DFT results

Task: estimate the MACE-MPA-0 (machine-learned potential) result for WMo2CrN4 (No. 156).
Answer: Hill shear modulus 186.1 GPa, Hill-averaged Young's modulus 484.9 GPa, elastic constant C11 621.1 GPa, elastic constant C12 286.9 GPa, elastic constant C13 271.6 GPa and elastic constant C33 798.8 GPa

Task: estimate the PET-MAD-S 1.6 (machine-learned potential) result for InY3Al2N6 (No. 156).
Answer: Hill shear modulus 46.68 GPa, Hill-averaged Young's modulus 125.7 GPa, elastic constant C11 198.3 GPa, elastic constant C12 90.89 GPa, elastic constant C13 111.4 GPa and elastic constant C33 204.1 GPa

Q: What does PET-MAD-S 1.6 (machine-learned potential) give for ordered In0.8Al0.2Sb (No. 160)?
A: The Hill shear modulus is 22.35 GPa, the Hill-averaged Young's modulus is 57.51 GPa, the elastic constant C11 is 78.98 GPa, the elastic constant C12 is 29.66 GPa, the elastic constant C13 is 25.28 GPa and the elastic constant C33 is 85.20 GPa.

Task: estimate the PET-OMat-S (machine-learned potential) result for ordered Ga0.5Al0.5P (No. 160) (lattice parameters set to GaAlAs2 values).
Answer: Hill shear modulus 42.89 GPa, Hill-averaged Young's modulus 96.28 GPa, elastic constant C11 104.3 GPa, elastic constant C12 14.30 GPa, elastic constant C13 8.85 GPa and elastic constant C33 109.8 GPa

Q: What does MACE-MPA-0 (machine-learned potential) give for Co2Cu (I4/mmm)?
A: The Hill shear modulus is 80.90 GPa, the Hill-averaged Young's modulus is 209.0 GPa, the elastic constant C11 is 291.3 GPa, the elastic constant C12 is 79.35 GPa, the elastic constant C13 is 134.0 GPa and the elastic constant C33 is 227.4 GPa.

Q: What does GFN1-xTB (tight binding) give for GeSi3 (R-3m)?
A: The Hill shear modulus is 42.90 GPa, the Hill-averaged Young's modulus is 109.5 GPa, the elastic constant C11 is 143.8 GPa, the elastic constant C12 is 53.85 GPa, the elastic constant C13 is 46.47 GPa and the elastic constant C33 is 151.7 GPa.

Task: estimate the MACE-MPA-0 (machine-learned potential) result for FeCo2Ni3 (No. 10).
Answer: Hill shear modulus 105.6 GPa and Hill-averaged Young's modulus 271.1 GPa

Task: estimate the SevenNet-l3i5 (machine-learned potential) result for MnCoNiAl (No. 99).
Answer: Hill shear modulus 50.20 GPa, Hill-averaged Young's modulus 137.6 GPa, elastic constant C11 227.1 GPa, elastic constant C12 206.6 GPa, elastic constant C13 132.8 GPa and elastic constant C33 213.4 GPa

Q: What does MACE-MPA-0 (machine-learned potential) give for Mg6Zn2BN (No. 123)?
A: The Hill shear modulus is 30.16 GPa, the Hill-averaged Young's modulus is 76.53 GPa, the elastic constant C11 is 114.4 GPa, the elastic constant C12 is 22.97 GPa, the elastic constant C13 is 24.90 GPa and the elastic constant C33 is 122.7 GPa.

Q: What does PET-OMat-S+D3(BJ) (machine-learned potential) give for Zn7S5Se2 (No. 160)?
A: The Hill shear modulus is 32.08 GPa, the Hill-averaged Young's modulus is 83.77 GPa, the elastic constant C11 is 123.8 GPa, the elastic constant C12 is 49.53 GPa, the elastic constant C13 is 41.60 GPa and the elastic constant C33 is 134.0 GPa.

Task: estimate the SevenNet-l3i5+D3(BJ) (machine-learned potential) result for GeC3O8 (No. 5).
Answer: Hill shear modulus 66.81 GPa and Hill-averaged Young's modulus 159.0 GPa

Q: What does DFT (LDA) give for selenium (No. 152)?
A: The Hill shear modulus is 25.34 GPa, the Hill-averaged Young's modulus is 62.52 GPa, the elastic constant C11 is 52.49 GPa, the elastic constant C12 is 15.20 GPa and the elastic constant C13 is 36.61 GPa.
As measured, it has a shear modulus of 6.46 GPa (gray), a Young's modulus of 23.4 GPa (trigonal, isotropic value calculated from elastic data), a C11 of 19.8 GPa (at room temperature, on a single crystal), a C12 of 7.3 GPa (trigonal, single crystal, 298 K) and a C13 of 20.2 GPa (single crystal).